Calculated properties

With PBE+U, we obtain for AgCdMnF₆ [C2/c] a net magnetic moment μ of 0.44 μB per atom. With SevenNet-l3i5 (machine-learned potential), we obtain for TiTa₂Nb₂N₅ [C2/m] a K_0 of 309 GPa. With HSE06, we obtain for Y3AlN4 [R-3m] (on the lattice of Y3ScN4) a calculated VBM–CBM gap of 1.50 eV. When WSSe (alloy, P63/mmc) is measured, the optical gap is 1.77 eV (1 layer, micro-photoluminescence peak). With LDA, we obtain for WSSe [P-3m1] a calculated minimum direct band gap of 1.700 eV. With GGA-PBEsol, we obtain for LaBiAl₂O₆ [P4₂/mcm] a directionally averaged hole effective mass (harmonic mean) of 1.030 m₀ and a total energy with respect to the I-42m-ordered phase of 2.329 meV per atom. With GGA-PBE, we obtain for Al₄AsSb₂P [Pm] a polycrystalline P-wave velocity of 5.346 km/s, a polycrystalline shear wave velocity of 3.064 km/s and a θ_D^el of 341.9 K. Calculations on Mg₂Sn₃O₅ [Imm2] with SevenNet-0 (machine-learned potential) yield a ΔE_f of -1.73 eV per atom. With GGA-PBE, we obtain for Sb₇GaP₄As₄ [Pmm2] a ρ of 5.662 g/cm^3, a mean nearest-neighbor separation of 2.635 Å, a cell length a of 7.932 Å, a unit cell dimension b of 11.35 Å, a unit cell dimension c of 4.385 Å and a mean distance between the antimony site and the 4 closest atoms of 2.788 Å. Calculations on GeMoCSn [R3m] with rev-vdW-DF2 yield an electronic DOS in a window of about ±0.2 eV centered on the Fermi energy of 0.905 states/eV per atom and a mean Fermi velocity ⟨v_F⟩ of 3.838 10⁵ m/s. With LDA, we obtain for BaSnHf₂O₆ [Pmm2] a ΔE_f of -3.41 eV per atom. With LDA, we obtain for In₃GaTeSe₃ [Pm] (-2.25% (001) biaxial strain) an effective mass of electrons of 0.08 m₀. Calculations on BaHfO₂ [R3m] with SevenNet-0 (machine-learned potential) yield an atomic volume of 20.5 Å^3/atom. With MACE-MPA-0 (machine-learned potential), we obtain for YAl₃N₄ [C2/m] an atomic volume of 12.2 Å^3/atom. With GGA-PBE, we obtain for TaNbMo₂Co₈ [P3m1] (ε_[1-100] = +2%, uniaxial) (remark: doubtful) a net magnetic moment μ of 0.33 μB per atom. In experiments on TiO2 (C2/m), the band gap is 3.0 eV (TiO2 (B), n-type). With PBEsol0, we obtain for TiO2(B) [C2/m] a calculated VBM–CBM gap of 4.99 eV. Calculations on YLuSi₂O₇ [C2] with LDA (remark: doubtful: it includes the strain energy of another functional's geometry) yield a ΔE_f of -3.54 eV per atom.